DFT results

Formula	Symmetry	Case	Theory	Result	expt.
tetragonal HfZrAu(001)	I4mm	half a plane of Au termination above Zr and, on the other side, half a plane of Au termination above Hf	DFT (r2SCAN)	mean surface energy γ 1.56 J m-2; half the trace of the mean surface stress tensor (tensile positive) 2.3 N/m	-
cubic TiAl3(110)	-	half a plane of TiAl termination above 2 Al	DFT (r2SCAN)	shift of the outer Ti atoms toward the vacuum, relative to the slab midplane -0.22 Å; shift of the outer Al atoms toward the vacuum, relative to the slab midplane 0.03 Å	-
orthorhombic SmRu2B2(010)	Fddd	B termination above SmRu2	DFT (r2SCAN)	work function Φ 4.0 eV	-
rhombohedral MgGeTe2	R-3m	fluorine replacing tellurium (F(Te))	r2SCAN+rVV10 with HSE06 band edges	(+1/0) level relative to the valence band maximum 0.63 eV; (+1/0) level's depth below the conduction band minimum 0.00 eV	-
cubic MgCd3O4	P-43m	oxygen self-interstitial (O(i)), in the growth limit that most favours this defect	r2SCAN with HSE06 band edges	formation energy with the Fermi level at midgap 2.56 eV	-
CsCl-type MgRh	Pm-3m	Mg and Rh on each other's sites, charge: 0	DFT (r2SCAN)	antisite pair formation energy (nearby sites) 1.25 eV	-
orthorhombic perovskite SmNiO3	-	-	DFT (r2SCAN)	V/N 11 Å³/atom	volume 10.96 Å³/atom (diffraction)
orthorhombic HfO2	Pca2_1	aluminum-strontium pair (Al(Hf)–Sr(Hf))	DFT (r2SCAN)	metastable (-2/-3) level relative to the valence band maximum 0.93 eV	-
sulvanite Cu3NbTe4	P-43m	interstitial H	r2SCAN+rVV10 with HSE06 band edges	unpaired electron count at charge +1 0.00; unpaired electron count at charge 0 1; unpaired electron count at charge -1 0.00	-
orthorhombic ErPtAl(100)	Pnma	Er termination above Al	DFT (r2SCAN)	work function Φ 2.9 eV	-
sapphire (Al2O3)	-	magnesium-magnesium pair (Mg(Al)–Mg(Al))	DFT (r2SCAN)	E_b for Mg(Al)^0 + Mg(Al)^0 -> (Mg(Al)-Mg(Al))^0 (isolated defects minus complex) 0.15 eV; E_b for Mg(Al)^-1 + Mg(Al)^0 -> (Mg(Al)-Mg(Al))^-1 (isolated defects minus complex) 0.07 eV; E_b for Mg(Al)^-1 + Mg(Al)^-1 -> (Mg(Al)-Mg(Al))^-2 (isolated defects minus complex) -0.49 eV	-
hexagonal GdInO3	-	neutral gadolinium vacancy (V(Gd)), under Gd-rich growth conditions, 2a site at x = 0, y = 0, z = 0	DFT (r2SCAN)	energy of formation 14.0 eV	-